{"compound": "BaSrSnO4", "space_group": "Cmcm, no. 63", "method": "r2SCAN", "formation energy from the elements [eV per atom]": -2.65}
{"compound": "PtSn", "space_group": "Pm-3m, no. 221", "method": "HSE06", "formation energy from the elements [eV per atom]": -0.32, "measured": "PtSn (P63/mmc): formation enthalpy = -117 kJ/mol (give or take 0.022, at 298 K, by direct calorimetry)"}
{"compound": "BaPbBr", "space_group": "R-3m, no. 166", "method": "HSE06+D3(BJ)", "formation energy from the elements [eV per atom]": -1.58}
{"compound": "ScZrTaO6", "space_group": "P4_2nm, no. 102", "method": "MACE-MPA-0 (machine-learned potential)", "formation energy from the elements [eV per atom]": -3.39}
{"compound": "Al7PBi2Sb4", "space_group": "R3m, no. 160", "method": "PBEsol", "formation energy from the elements [eV per atom]": -0.06}
{"compound": "Ba2UCuO6", "space_group": "Fm-3m", "method": "SOGGA11", "formation energy from the elements [eV per atom]": -2.05}
{"compound": "PdSe6Br2", "space_group": "P-1, no. 2", "method": "rev-vdW-DF2", "formation energy from the elements [eV per atom]": -0.20}
{"compound": "Ti3MoGe2", "space_group": "P-3m1, no. 164", "method": "LDA", "remark": "doubtful: it includes the strain energy of another functional's geometry", "formation energy from the elements [eV per atom]": -0.55}
{"compound": "LaTaN2O", "space_group": "Fmmm, no. 69", "system": "C2/m starting geometry", "method": "AM05", "formation energy from the elements [eV per atom]": -2.15}
{"compound": "C10H8N2Se2", "space_group": "P21/c", "method": "LDA", "remark": "doubtful: it includes the strain energy of another functional's geometry", "formation energy from the elements [eV per atom]": 0.01}
{"compound": "YTaN2O", "space_group": "Fmmm, no. 69", "method": "PBEsol", "formation energy from the elements [eV per atom]": -2.02}
{"compound": "Ti2BAs", "space_group": "Cmcm", "method": "PET-OMAD-S (machine-learned potential)", "formation energy from the elements [eV per atom]": -0.80}